BaHI3O9 (P21/c): theory against experiment

### Volume
| source | value | notes |
|---|---|---|
| r²SCAN | 15.47 Å³/atom | calculated |
| lab | 15.30 Å³/atom | 296 K, diffraction |